DFT results

At the HSE level, La1 Lu1 O6 Sc2 [R3, rhombohedral] shows a computed band gap of 6.10 eV.

According to GGA-PBEsol, Pd1 Pt1 Te2 [P-3m1, trigonal] (at 4 GPa) has an electronic density of states near the Fermi level (within about 0.2 eV) of 0.510 states/eV per atom.

At the r²SCAN level, Al1 As1 Ga1 N1 [P1, triclinic] shows a mean atomic volume of 16.4 Å^3/atom.

According to optB88-vdW, In3 N7 Sc4 [C2/m, monoclinic] (+1% uniaxial deformation along [010]) has an effective mass of electrons of 0.90 m_0.

According to GGA-PBEsol, TiW3Al2C2 [P-3m1] (P-3m1 order with 0% unlike pairs) has an electronic density of states near the Fermi level (within about 0.4 eV) of 0.493 states/eV per atom and an energy difference ΔE with respect to the P3m1 ordered configuration of 50.78 meV/atom.

At the GGA-PBEsol level, As1 Mn1 Ru1 [P-62m, hexagonal] (at 1.5 GPa) shows a length of lattice vector a of 6.426 angstrom, a c of 3.558 angstrom, a ρ of 9.042 g/cm³, a mean nearest-neighbour distance of 2.483 angstrom, a min. Ru–1NN distance of 2.422 angstrom and a distance from Ru to its farthest first-shell neighbor of 2.430 angstrom. Experimentally, As1 Mn1 Ru1 (P-62m) at ambient pressure has a = 6.518, c = 3.619 Å.

At the DFT-LDA level, calcite-type ScBO₃ [R-3c, rhombohedral] (under biaxial strain of +2.4% in the (0001) plane) shows a ΔE vs. the undeformed cell of 12.54 meV/atom and a mean biaxial stress (tension positive) of 8.586 GPa.

According to MACE-MPA-0 (machine-learned potential), C1 N1 Ni8 [P4/mmm, tetragonal] has a lowest q = 0 optical phonon frequency ν_opt (minus sign if imaginary) of 68.89 1/cm.